Computed values

Within GGA-PBEsol, cubic nickel diarsenide is found to have a density of states within about 0.4 eV of the Fermi level of 0.300 states/eV per atom.

A neutral Sn vacancy in SnSi2CGe2 in P3m1 (24-atom cell) was studied in optB86b-vdW, where its net spin moment of the cell equals 0.001 μB and its largest spin moment on one atom equals 0.000 μB.

Within r2SCAN+rVV10, a Li atom occupying a Zn lattice site (LiZn) in ZnGaAlO4 in Imma (substituted fraction x = 1/4) is found to have a net spin moment of the cell of 0.993 μB and a largest spin moment on one atom of 0.120 μB.

Within LDA, ordered Hf0.5Ti0.5N(110) surface in P4/mmm (8.7 Å thick) is found to have a work function of 2.66 eV.

rutile germania(001) surface in P4_2/mnm (7.2 Å thick) was studied in HSE06, where its calculated band gap equals 2.30 eV. Experimentally, bulk GeO2 (rutile, P42/mnm) has a band gap of 4.68 eV (10 K, optical absorption).

Within LDA, a (110)-oriented film of Rh (rhodium metal) (approximately 8 Å thick, with Ni on the outermost Rh sites) is found to have a density of states within about 0.2 eV of the Fermi level of 1.889 states/eV per atom, a spin polarisation near the Fermi level of -6.31 % and a largest spin moment on one atom of 0.517 μB.

wurtzite mercuric selenide(11-20) surface in P6_3mc (8.7 Å thick) was studied in HSE06, where its calculated smallest direct gap equals 1.467 eV. Experimentally, bulk HgSe (F-43m) has a band gap of 0.0 eV (zero-gap material).

The (11-20) surface of ScAlN2 in P3m1 (8.3 Å film) was studied in PET-MAD-S 1.6 (machine-learned potential), where its surface energy equals 1.60 J/m2.

Rb2BiSbAl2O7 in P3m1 was studied in r²SCAN (remark: doubtful: it includes the strain energy of another functional's geometry), where its energy of mixing from Rb2Sb2Al2O7 and Rb2Bi2Al2O7 in the P-3m1 structure equals -1.190 meV/atom.

An As atom occupying a Ge lattice site (AsGe) in ordered PtGe0.5Si0.5 in P2_1/m (25% As-doped) was studied in GGA-PBE, where its lattice constant a equals 5.755 Å, its lattice constant b equals 3.694 Å, its lattice constant c equals 6.144 Å, its mean distance from the doped site to its 8 nearest neighbours equals 2.755 Å and its change in volume per atom equals 1.098 %.

Within r²SCAN, neutral In on the Al site (InAl) in AlGa2InO6 in R3 (supercell size: 40 atoms, reference: pure elements) is found to have a formation energy of 4.32 eV.

Within LDA, a sheet of MoSeTe in Cm (3 layers) is found to have a calculated smallest direct gap of 0.629 eV.